Calculated properties

PBEsol predicts that CdZn3S3Se (R3m) (-1% uniaxial strain along [0001]) has an energy relative to the unstrained cell of 0.728 meV/atom and a uniaxial stress, positive in tension of -0.959 GPa.
LDA gives alpha-CoI2 (remark: not the ground state) a density of states within about 0.2 eV of the Fermi level of 0.769 states/eV per atom, a mean Fermi velocity of 2.851 10⁵ m/s, a spin polarisation near the Fermi level of 74.46 % and a largest spin moment on one atom of 0.823 μB.
HSE06 gives a freestanding sheet of HfZrSnS6 (+1.2% in-plane biaxial strain) an ionization potential of 7.35 eV.
LDA gives ordered Sn0.5Ge0.5C7 (#115) ((001) in-plane biaxial strain of +0.5%) a calculated band gap of 2.04 eV.
HSE06@PBE predicts that MgZnIr4O8 (F-43m) has a calculated smallest direct gap of 2.298 eV.
BLYP predicts that cubic BaFeO3 (Pm-3m) (spins alternating (111) planes) has a net magnetic moment of 0.00 μB per atom. Experimentally, BaFeO3 (cubic perovskite, Pm-3m) has a saturation moment per atom of 0.7 μB (powder, in a saturating field, magnetisation).
vdW-DF-cx gives WN (#194) a density of states within about 0.2 eV of the Fermi level of 0.404 states/eV per atom and a mean Fermi velocity of 7.999 10⁵ m/s.
LDA gives Sn3N4 (#220) (remark: without LO-TO splitting) a highest zone-center phonon frequency of 733 cm⁻¹.
PBEsol predicts that Ba2SbVO6 (#225) has a density of 6.829 g/cm³, a mean distance to the nearest neighbour of 2.184 Å, a lattice constant a of 8.085 Å and a mean distance from the Sb site to its 6 nearest neighbours of 2.013 Å.
PBEsol predicts that Ti4CN3 (#12) ((001) in-plane biaxial strain of +2.4%) has a volume of 9.8 Å³ per atom.
PET-OMat-S (machine-learned potential) gives a sheet of MoS2 (+1.5% uniaxial strain along a shortest lattice vector) an energy relative to the unstrained cell of 2.256 meV/atom and a uniaxial stress, positive in tension of 1.616 N/m.
PBE+D3(BJ) predicts that ZrCl4 (#13) has a static dielectric constant of 6.1.